AsNbPTa (Pmm2), under biaxial strain of -1.5% in the (001) plane
functional: r²SCAN
calculated E_gap: 0.00 eV

Br3In (R-3c)
functional: PBEsol+D3(BJ)
calculated E_gap: 1.07 eV

Al2As2GaP (I-4m2)
functional: PBE0@PBE
calculated E_gap: 2.68 eV

Cd2O4SnZn (Pmm2), under uniaxial strain of -1.5% in the [001] direction, other dimensions fixed
functional: PBE+D3(BJ)
calculated E_gap: 0.91 eV

Pb2HfTiO6 (P4mm)
functional: HSE
calculated E_gap: 2.87 eV

BaCd2S3 (Cmmm), constrained to the SrCd2S3 lattice
functional: GGA-PBE
calculated E_gap: 0.00 eV

Mg2Si2Zn (P2/c)
functional: rev-vdW-DF2
calculated E_gap: 0.00 eV

WZ AlAs
functional: GW (G0W0@LDA)
calculated E_gap: 2.20 eV
measured: AlAs (zinc blende, F-43m): band gap 2.15 eV (300 K, indirect)

AlGaPSb (Pmm2)
functional: HSE
remark: doubtful: the step to a band edge, which was taken from another method's bands, may not hold here
calculated E_gap: 1.00 eV

ZrSiC2 (R3m), +4.5% biaxial strain in the (0001) plane, other dimensions held
functional: GW (G0W0@PBEsol)
calculated E_gap: 1.59 eV

Mo4S3Se4Te (Pm), +0.5% uniaxial strain along [010]
functional: GFN1-xTB (tight binding)
remark: doubtful: it relaxed to a cell whose proportions differ from the given one's by over 8%
calculated E_gap: 0.94 eV

MnSe2Zn (P3m1)
functional: PBE0
calculated E_gap: 2.36 eV

LiCdH2 (P4/mmm), at 10 GPa
functional: GGA-PBEsol
calculated E_gap: 0.00 eV

Cl6CsKTe (F-43m), under uniaxial strain of -1% in the [110] direction
functional: GGA-PBE
calculated E_gap: 2.64 eV

NbO6Pb2Sc (Pmm2), under uniaxial strain of -1.6% in the [010] direction
functional: HSE03
calculated E_gap: 3.19 eV
measured: unstrained NbO6Pb2Sc (alloy, Pm-3m): band gap 3.2 eV (optical absorption edge)

CaCuOTe (Pmmm)
functional: PW91
calculated E_gap: 0.00 eV

Ba2PbTiO6 (Fm-3m)
functional: PBE0
calculated E_gap: 3.64 eV

O4SiSn (P-6m2)
functional: HSE
calculated E_gap: 4.70 eV

Ge7Si9 (Pm)
functional: PBE0@PBE
calculated E_gap: 1.60 eV

AgCu3Ni2Sn2 (R3m)
functional: GGA-PBEsol
calculated E_gap: 0.00 eV

SiSn (F-43m)
functional: GGA-PBEsol
calculated E_gap: 0.34 eV

AuCu9Ga2 (P3m1), under biaxial strain of +1.6% in the (0001) plane
functional: PBE+D3(BJ)
calculated E_gap: 0.00 eV

AsGa2P (Pmc21)
functional: HSE06@PBE
calculated E_gap: 1.63 eV
measured: AsGa2P (alloy, F-43m): band gap 2.0 eV (300 K)

Sc2V (P-6m2)
functional: PW91
calculated E_gap: 0.00 eV